Calculated properties

PET-OMat-S (machine-learned potential) run on Al₆PAs₃Sb₂ (P3m1, trigonal) (remark: without LO-TO splitting) finished: highest-frequency Γ mode without LO–TO splitting = 411 cm^-1
PBE run on InSc₅N₆ (P2/m, monoclinic), under uniaxial strain of -2% in the [010] direction (remark: without LO-TO splitting) finished: highest-frequency Γ mode without LO–TO splitting = 633 cm^-1
PBEsol run on cuprite (cuprous oxide) (remark: without LO-TO splitting) finished: highest-frequency Γ mode without LO–TO splitting = 654 cm^-1 [experiment: highest zone-centre phonon 79 meV (Γ4- (Γ15-) mode)]
r²SCAN run on Ga₃La (Pm-3m, cubic) (remark: without LO-TO splitting) finished: highest-frequency Γ mode without LO–TO splitting = 166 cm^-1
SevenNet-l3i5 (machine-learned potential) run on MgZrO3 (Amm2) (remark: without LO-TO splitting) finished: highest-frequency Γ mode without LO–TO splitting = 674 cm^-1
PET-OMat-S (machine-learned potential) run on WTiCN (P3, trigonal) (remark: without LO-TO splitting) finished: highest-frequency Γ mode without LO–TO splitting = 751 cm^-1
PBEsol run on FeCo₃ (Pm-3m, cubic) (remark: without LO-TO splitting) finished: highest-frequency Γ mode without LO–TO splitting = 305 cm^-1
PBE run on AlCoMoTi (Pmmm, orthorhombic), -1.5% equibiaxial strain in (010) (remark: without LO-TO splitting) finished: highest-frequency Γ mode without LO–TO splitting = 415 cm^-1
r²SCAN run on ordered Mg₀.₅Zn₀.₅Sn₂O₅ (Amm2, orthorhombic) (remark: without LO-TO splitting) finished: highest-frequency Γ mode without LO–TO splitting = 753 cm^-1
SevenNet-0 (machine-learned potential) run on RuPdTi2Ge4 (Pm) (remark: without LO-TO splitting) finished: highest-frequency Γ mode without LO–TO splitting = 260 cm^-1
LDA run on BiMgK (P4/nmm, tetragonal) (remark: without LO-TO splitting) finished: highest-frequency Γ mode without LO–TO splitting = 260 cm^-1
MACE-MPA-0 (machine-learned potential) run on ordered Al₀.₅In₀.₅GaO₃ (R3, rhombohedral) (remark: without LO-TO splitting) finished: highest-frequency Γ mode without LO–TO splitting = 650 cm^-1
PBEsol run on WO3 (Pm-3m), -3% biaxial strain in the (110) plane (remark: without LO-TO splitting) finished: highest-frequency Γ mode without LO–TO splitting = 734 cm^-1
PBE run on zinc-blende ZnS (F-43m) (remark: without LO-TO splitting) finished: highest-frequency Γ mode without LO–TO splitting = 264 cm^-1 [experiment: highest zone-centre phonon 277 cm⁻¹ (Raman scattering at room temperature)]
PBEsol run on Al₃LuO₆ (R3, rhombohedral) (remark: without LO-TO splitting) finished: highest-frequency Γ mode without LO–TO splitting = 731 cm^-1
PBEsol run on beryllium carbide (Fm-3m, cubic), under uniaxial strain of -1.5% in the [110] direction (remark: without LO-TO splitting) finished: highest-frequency Γ mode without LO–TO splitting = 731 cm^-1
PET-OMat-S (machine-learned potential) run on SrInH₃ (Pm-3m, cubic) (remark: without LO-TO splitting) finished: highest-frequency Γ mode without LO–TO splitting = 294 cm^-1
PBEsol run on L12 TiZn3 (Pm-3m) (remark: without LO-TO splitting) finished: highest-frequency Γ mode without LO–TO splitting = 265 cm^-1
MACE-MPA-0 (machine-learned potential) run on B1 lithium hydride (remark: without LO-TO splitting) finished: highest-frequency Γ mode without LO–TO splitting = 666 cm^-1 [experiment: highest zone-centre phonon 592.4 cm⁻¹]
r²SCAN run on rock-salt lanthanum monotelluride (Fm-3m, cubic) (remark: without LO-TO splitting) finished: highest-frequency Γ mode without LO–TO splitting = 152 cm^-1
PBEsol run on ordered Ga₀.₅Al₀.₅N (R-3m, rhombohedral) (remark: without LO-TO splitting) finished: highest-frequency Γ mode without LO–TO splitting = 683 cm^-1
PET-MAD-S 1.6 (machine-learned potential) run on CdZnS2 (R3m), on the lattice of CdZnSe2 (remark: without LO-TO splitting) finished: highest-frequency Γ mode without LO–TO splitting = 270 cm^-1
PBE run on TiMg₂SiO₆ (R3, rhombohedral) (remark: without LO-TO splitting) finished: highest-frequency Γ mode without LO–TO splitting = 704 cm^-1
PBEsol run on B2 RuAl (Pm-3m) (remark: without LO-TO splitting) finished: highest-frequency Γ mode without LO–TO splitting = 323 cm^-1
PBE run on ordered In₀.₅Sc₀.₅N (P-4m2, tetragonal) (remark: without LO-TO splitting) finished: highest-frequency Γ mode without LO–TO splitting = 568 cm^-1
rigid-ion Morse (force field) run on Ba3SnTi2O9 (P4/mmm) (remark: without LO-TO splitting) finished: highest-frequency Γ mode without LO–TO splitting = 705 cm^-1
PET-OMat-S (machine-learned potential) run on Sn₃Zr₃N₈ (R-3m, rhombohedral) (remark: without LO-TO splitting) finished: highest-frequency Γ mode without LO–TO splitting = 749 cm^-1
PBEsol run on Cd3ZnSe4 (P-43m) (remark: without LO-TO splitting) finished: highest-frequency Γ mode without LO–TO splitting = 198 cm^-1
PBEsol run on PbCs₂GeI₆ (Fm-3m, cubic) (remark: without LO-TO splitting) finished: highest-frequency Γ mode without LO–TO splitting = 126 cm^-1
PET-OMat-S (machine-learned potential) run on Cu2CoSiTe4 (I-42m) (remark: not the ground state; without LO-TO splitting) finished: highest-frequency Γ mode without LO–TO splitting = 309 cm^-1
PET-MAD-S 1.6 (machine-learned potential) run on GeSi₂ (P-3m1, trigonal), under uniaxial strain of -1.2% in the [1-100] direction (remark: without LO-TO splitting) finished: highest-frequency Γ mode without LO–TO splitting = 493 cm^-1
MACE-MPA-0 (machine-learned potential) run on Ti4InAlC2 (P-6m2) (remark: without LO-TO splitting) finished: highest-frequency Γ mode without LO–TO splitting = 546 cm^-1